First-principles data

According to PBEsol, VAu4 in I4/m ((110) biaxial strain, ε = +2.4%) has a volume of 16.9 Å³ per atom.
According to PBE, α-tungsten trioxide in P4/nmm ((001) biaxial strain, ε = -2%) has a volume of 13.9 Å³ per atom. Measurements on unstrained WO3 (P4/nmm) find a volume of 13.83 Å³/atom (diffraction).
At the PBE level, lead iron tantalate in Pmm2 ((010) biaxial strain, ε = -1%) (remark: not the ground state) shows a volume of 13.2 Å³ per atom.
According to PET-OMAD-S (machine-learned potential), willemite-II silicon nitride in I-43d ((111) biaxial strain, ε = +2.4%) has a volume of 10.0 Å³ per atom. Measurements on unstrained Si3N4 (P63/m) find a volume of 10.40 Å³/atom (295 K, diffraction).
According to PBEsol, NaZnAs in P4/nmm has a volume of 20.0 Å³ per atom.
At the PBEsol level, TiYAl2O6 in R32 shows a volume of 9.7 Å³ per atom.
According to PET-OMAD-S (machine-learned potential), TaNbC in P3m1 (+1% uniaxial strain along [1-100]) has a volume of 13.8 Å³ per atom.
According to PBE, Zn5In in R32 has a volume of 17.9 Å³ per atom.
At the PBE level, LaNi2P2 in I4/mmm shows a volume of 15.5 Å³ per atom. Measurements on it find a volume of 15.47 Å³/atom (diffraction).
According to PBE+D3, romarchite (tin monoxide) ((001) biaxial strain, ε = -1.5%) has a volume of 18.2 Å³ per atom. As measured, unstrained SnO (P4/nmm) has a volume of 17.46 Å³/atom (diffraction).
At the Vashishta (force field) level, wurtzite indium phosphide in P63mc (uniaxial strain ε = +1% along [0001]) shows a volume of 25.9 Å³ per atom. As measured, unstrained InP (F-43m) has a volume of 25.41 Å³/atom (diffraction).
At the PET-MAD-S 1.6 (machine-learned potential) level, WC-type niobium nitride ((0001) biaxial strain, ε = -1%) shows a volume of 10.8 Å³ per atom. When unstrained NbN (P-6m2) is measured, the volume is 10.44 Å³/atom (diffraction).